At the BLYP level, Cr3Si-type Nb3Rh shows an electronic density of states near the Fermi level (within about 0.2 eV) of 0.878 states/eV per atom.
According to HSE06+D3(BJ), TaPt2Se3Te3 in P3m1 (fixed VPt2Se3Te3 cell) has an electronic density of states near the Fermi level (within about 0.2 eV) of 0.277 states/eV per atom.
According to MS0, ScPdCu3Ni in R3m has an electronic density of states near the Fermi level (within about 0.2 eV) of 0.399 states/eV per atom.
According to r²SCAN, SrNiO2 in Cmcm has an electronic density of states near the Fermi level (within about 0.2 eV) of 0.349 states/eV per atom, a spin polarisation near the Fermi level of -98.75 % and a maximum local spin moment of 1.522 μ_B.
According to r2SCAN-L, YbPt2 in Fd-3m has an electronic density of states near the Fermi level (within about 0.2 eV) of 0.714 states/eV per atom.
At the LDA level, LaIrPdSb2 in P4/nmm (-4.5% axial strain in the [001] direction) shows an electronic density of states near the Fermi level (within about 0.2 eV) of 0.456 states/eV per atom.
At the r²SCAN level, NbW2S3Te3 in Cm ((100) biaxial strain, ε = +2.4%) shows an electronic density of states near the Fermi level (within about 0.2 eV) of 0.348 states/eV per atom.
According to r²SCAN, D023 MnPd3 in I4/mmm has an electronic density of states near the Fermi level (within about 0.2 eV) of 0.705 states/eV per atom, a spin polarisation near the Fermi level of -31.06 % and a maximum local spin moment of 4.184 μ_B. Measurements on it find an ordered moment of 4 μB (powder, for Mn, neutron diffraction).
According to HSE, Ti3Ru in Fm-3m (remark: doubtful: the k-mesh, or the interpolation on it, may be too coarse) has an electronic density of states near the Fermi level (within about 0.2 eV) of 0.519 states/eV per atom and a spin polarisation near the Fermi level of -3.77 %.
According to GGA-PBEsol, ZnRhTe in F-43m ((110) biaxial strain, ε = -1.2%) has an electronic density of states near the Fermi level (within about 0.2 eV) of 0.456 states/eV per atom, an average band velocity magnitude at E_F of 6.308 10⁵ m/s, an energy relative to the unstrained structure of 2.336 meV/atom and an average in-plane stress (σ_xx + σ_yy)/2 (tensile > 0) of -1.539 GPa.
At the r²SCAN level, PtPd in Pmmn shows an electronic density of states near the Fermi level (within about 0.2 eV) of 1.879 states/eV per atom, an average band velocity magnitude at E_F of 2.709 10⁵ m/s, a G_VRH of 52.86 GPa, a modulus of elasticity (Hill average) of 147.3 GPa, an isotropic Poisson ratio (VRH) of 0.393 and a polycrystalline longitudinal elastic wave velocity v_l of 4.256 km/s.
At the LDA level, Li7Cu in C2/m shows an electronic density of states near the Fermi level (within about 0.2 eV) of 0.444 states/eV per atom.